formula  space group  system  measured  theory  remark  result
P1 Rh1 Ta1  Pnma  (110) slab  -  r²SCAN  -  work function Φ 4.52 eV
Be1 O4 Rh2  Pnma  -  -  HSE06  -  calculated band gap 2.80 eV
Mg1 O4 Zn3  Cm  -  -  HSE06 with spin-orbit coupling where it matters, averaged at 300 K, over all directions  -  average effective mass of holes with the HSE06 hybrid functional 2.14 m₀
Nd2 Pd1 Ru3  R-3m  -  -  r²SCAN  4f moments left out  magnetic moment 0.00 Bohr magnetons per atom
Ag2 La1 Mg4  I4/mmm  -  -  r²SCAN  -  formation energy -0.10 eV per atom
Mg2ZnO3  P-3m1  temperature: 300, bands: hse06, carriers: electrons, doping: 19  -  r2SCAN's bands fitted to HSE06's (without spin-orbit coupling)  -  HSE06 band gap of the band structure used 4.99 eV
Ca1 O4 Ti2  Cmcm  -  -  G₀W₀@r2SCAN  -  G0W0/r2SCAN relative band narrowing at EF 6 %; r2SCAN+G0W0 occupied QP bandwidth 1.90 eV; quasiparticle renormalization factor Z at EF from G₀W₀ on top of r²SCAN 0.528
Ti2BN  Cmcm  -  -  isotropic Eliashberg theory in r2SCAN  -  superconducting critical temperature Tc from the isotropic Eliashberg equations 0.3 K
4H-ZnS  P63mc  -  volume 19.81 Å³/atom (4-layer polytype, diffraction)  r2SCAN+rVV10  -  atomic volume 19.4 Å^3/atom
AgZn2GaS4  I-42m  (102) surface  -  r²SCAN  -  ionization potential 6.05 eV
spinel Y2CdS4  Fd-3m  -  -  r²SCAN  -  magnetic moment 0.00 Bohr magnetons per atom
Cd1 In4 S1 Sb4  R3m  -  -  HSE06  without spin-orbit coupling  calculated band gap 0.24 eV
spinel HgCr2O4  -  -  -  r2SCAN+U  -  shear modulus G 52 GPa; modulus of elasticity 141 GPa
Ca1 Cd2 O3  Cmcm  -  -  r²SCAN  -  ion-clamped dielectric constant (r²SCAN) 4.25
spinel MnFe2O4  -  gap: HSE06, wavelength: 264, period: 106, width: 32, height: 160  -  Meep, on r2SCAN+U with the gap of HSE06  -  264 nm extinction ratio as a wire-grid polarizer 18.7 dB; wire-grid polarizer transmittance at 264 nm 46 %
NaAlTe2  I4/mcm  -  -  HSE06  -  calculated band gap 2.02 eV
Cd1 Cs1 Lu1 Te3  Cmcm  -  volume 36.40 Å³/atom (293 K, diffraction)  r2SCAN+rVV10  -  atomic volume 36.1 Å^3/atom
Ag1 Al1 S4 Zn2  I-42m  -  -  HSE06  -  formation energy -0.93 eV per atom
β-Ga2Se3  Cc  -  Ga2Se3 (phase not stated): electronic permittivity 8.9  HSE06, on the structure from r2SCAN  -  electronic contribution to the relative permittivity at the HSE06 level 6.61
A15 Nb3Ir  -  -  -  r²SCAN  -  rms Fermi velocity 4.55 10⁵ m/s; Drude plasma frequency for E ∥ a 4.15 eV; plasma energy along the b direction 4.15 eV; unscreened plasma frequency along c 4.15 eV
Ag5 Cl7  P-1  -  -  HSE06 with spin-orbit coupling  -  HSE06 band gap including spin–orbit coupling 0.00 eV
Ba1 Ga1 La1 O4  P212121  -  -  HSE06, on the structure from r2SCAN, of the electrons alone, at long wavelengths  -  birefringence Δn calculated with HSE06 0.021; n (HSE06) 1.960
Rh3CuAl2  P4/mmm  (111) surface  -  r²SCAN  -  E_surf 2.36 J m⁻²
K2Te3  Cmc21  -  -  HSE06  -  calculated smallest direct band-gap energy Eg,dir 1.12 eV